PET-OMAD-S+D3(BJ) (machine-learned potential) predicts that CS2 [Cmce] (at 2 GPa) (remark: doubtful: it relaxed to a cell whose proportions differ from the given one's by over 8%; without LO-TO splitting) has an ω_max(Γ) of 1553 1/cm. In the lab, CS2 (Cmce) at ambient pressure shows a highest zone-centre phonon of 1530 cm⁻¹ (ATR infrared).
PET-OMat-S (machine-learned potential) predicts that ZrNbAg12Sb2 [I4/mmm] (remark: without LO-TO splitting) has an ω_max(Γ) of 166 1/cm.
MACE-MPA-0 (machine-learned potential) predicts that ScGaTa2O8 [#8] (remark: without LO-TO splitting) has an ω_max(Γ) of 854 1/cm.
SevenNet-l3i5 (machine-learned potential) gives CaOsPtSi2 [I-4m2] (remark: without LO-TO splitting) an ω_max(Γ) of 398 1/cm.